Simulation summary

La2Pd2Ag in Cmmm | r2SCAN meta-GGA | average volume per atom 25 Å3/atom
FeNi4 in I4/m | MEAM (force field) | average volume per atom 11 Å3/atom
LuScMn2Ru2Si2Ge2 in P2, (2+2) SL | MACE-MPA-0 (machine-learned potential) | average volume per atom 16 Å3/atom
alpha-VIr | r2SCAN meta-GGA | average volume per atom 14 Å3/atom [measured: volume = 13.67 Å³/atom (diffraction)]
AlB2-type calcium disilicide | PET-OMAD-S (machine-learned potential) | average volume per atom 20 Å3/atom [measured: CaSi2 (P-3m1): volume = 22.25 Å³/atom (diffraction)]
YPtSiGe in Amm2, (1+1) SL | PET-OMAD-S (machine-learned potential) | average volume per atom 18 Å3/atom
YOs2 in Fd-3m | HSE06 hybrid DFT | average volume per atom 18 Å3/atom
MgCdTe2 in P4/mmm | SCAN | average volume per atom 27 Å3/atom
CsKCeI5Br in Cm, 1 + 1 superlattice | MACE-MPA-0+D3(BJ) (machine-learned potential) | average volume per atom 43 Å3/atom
SrCaF4 in P4/nmm, (4+4) SL | DFT (PBEsol) | average volume per atom 15 Å3/atom
A-neodymium sesquioxide | OFR2 | average volume per atom 15 Å3/atom [measured: Nd2O3 (P321): volume = 15.35 Å³/atom (diffraction)]
InGaAl2N3P in R3m, 1 + 1 superlattice | DFT (PBEsol) | average volume per atom 14 Å3/atom
Cs2BiSbS4 in R3m, (1+1) SL | HSE06 hybrid DFT | average volume per atom 30 Å3/atom
MnFeAl4 in P4/mmm | DFT (PBEsol) | average volume per atom 13 Å3/atom
4Hb-tantalum disulphide in P63/mmc | rVV10 | average volume per atom 20 Å3/atom [measured: TaS2 (Fmm2): volume = 35.06 Å³/atom (diffraction)]
Fe2RuRhPt2 in P4mm, 2 + 2 superlattice | DFT (PBEsol) | average volume per atom 13 Å3/atom